DFT results

Q: What does r²SCAN give for V2FePt5 in Cmmm (remark: doubtful)?
A: The net spin moment is 0.12 Bohr magnetons per atom.

Q: What does HSE06 give for Ba4SnH10 in I4/m?
A: The calculated direct band gap is 2.149 eV and the hole effective mass (harmonic mean over directions) is 0.578 mₑ.

Task: estimate the PBEsol result for Li2MgTiS4 in I-4.
Answer: electron effective mass 2.40 mₑ

Q: What does PBEsol give for ordered CdSe0.8Te0.2 in R3m (ε_biax = -0.5% in the (11-20) plane)?
A: The E_strained − E_unstrained is 0.437 meV per atom and the mean in-plane stress σ∥ (positive = tensile) is -0.362 GPa.

Q: What does r²SCAN give for Cd3HgZn4Te8 in R3m?
A: The hole effective mass (harmonic mean over directions) is 0.253 mₑ.

Experiment gives WSe2 (monolayer, P63/mmc) a hole mass of 0.45 m_e (monolayer, temperature dependence of Shubnikov-de Haas oscillation amplitude).
Task: estimate the rev-vdW-DF2 result for WSe2 in P-6m2 (ε_biax = -3% in the (0001) plane).
Answer: hole effective mass (harmonic mean over directions) 0.656 mₑ, E_strained − E_unstrained 28.14 meV per atom and mean in-plane stress σ∥ (positive = tensile) -7.373 GPa

Task: estimate the EAM (force field) result for Ti5Co4Pt in P4/mmm (remark: doubtful: it relaxed to a cell whose proportions differ from the given one's by over 8%).
Answer: mean atomic volume 14.6 Å³/atom

Q: What does vdW-DF-cx give for CaCdCu4O6 in Pmm2?
A: The N(E) within ~0.4 eV of EF is 0.292 states/eV per atom.

Q: What does SevenNet-0 (machine-learned potential) give for Rh3Mg2In in P4/mmm (on the lattice of Rh3Zn2In)?
A: The C44 is 78.19 GPa, the VRH Poisson's ratio is 0.380, the polycrystalline P-wave velocity is 5.471 km s⁻¹, the S-wave velocity of the polycrystalline material is 2.405 km s⁻¹ and the θD^el is 328.1 K.

As measured, unstrained C6H11NO2 (P-1) has a volume of 8.07 Å³/atom (293 K, diffraction).
Task: estimate the r²SCAN+D3(BJ) result for C6H11NO2 in P-1 (under uniaxial strain of +1% in the [010] direction).
Answer: mean atomic volume 7.6 Å³/atom

Q: What does r²SCAN+rVV10 give for IrSe2 in R-3m (remark: doubtful: the average over energy may be far from the value at the Fermi level itself, and can even change the other way)?
A: The N(E) within ~0.2 eV of EF is 0.882 states/eV per atom.

Q: What does BEEF-vdW give for Nb4Ru2NiAl9 in P4mm?
A: The heat of formation is -0.32 eV/atom.

Task: estimate the r²SCAN+D3(BJ) result for Cd2Zn3Ga3 in R32 (ε_biax = +1% in the (0001) plane).
Answer: mean atomic volume 17.4 Å³/atom

Q: What does LDA give for VPt2S6 in R-3 (without spin polarization)?
A: The N(E) within ~0.4 eV of EF is 0.764 states/eV per atom.

Q: What does rVV10 give for C8H8N18O8 in P-1?
A: The calculated band gap is 1.48 eV.

Task: estimate the PBEsol+SOC result for TiGa7 in Fm-3m (-0.5% biaxial strain in the (001) plane).
Answer: N(E) within ~0.2 eV of EF 0.525 states/eV per atom, E_strained − E_unstrained 0.283 meV per atom and mean in-plane stress σ∥ (positive = tensile) -0.508 GPa